Computed values

Zr2Ti3Ir in R-3m, No. 166, W_Ti, 1 in 12; PET-OMat-S (machine-learned potential); substitutional energy 0.2 eV
BaMoFeP2(1 0 0) slab in I-4m2, No. 119, 3.9 Å film; PBEsol; mean NN distance 2.442 Å; film thickness t from the outermost nuclear positions 3.119 Å; minimum atomic pair distance r_min 2.226 Å
AgScO2 in C2/m, No. 12; r²SCAN+rVV10; calculated band gap E_g 2.5 eV; vs measured: AgScO2 (R-3m): optical gap = 3.8 eV (powder, diffuse reflectance)
Au2Ag in Pnma, No. 62, neutral V_Au (site 2 of 2), 24-atom cell, Au-rich; PET-OMat-S (machine-learned potential); energy of formation 0.7 eV
arsenic(III) oxide in P21, No. 4, 2D sheet, 1 layer; r²SCAN+D3(BJ)-ATM; formation energy per atom -1.2 eV atom⁻¹
Ni2AuGa(1 0 0) slab in Pmma, No. 51, 8.9 Å film; PBEsol; workfunction 4.5 eV
NaLi2TeF in P4/mmm; PBEsol; Debye temperature derived from elastic moduli 340.1 K
Sc3In3Ga2N8 in Cm, No. 8, neutral V_N (site 5 of 8), 48-atom cell, from the pure elements; HSE06 (remark: doubtful: it includes the strain energy of another functional's geometry); energy of formation 2.7 eV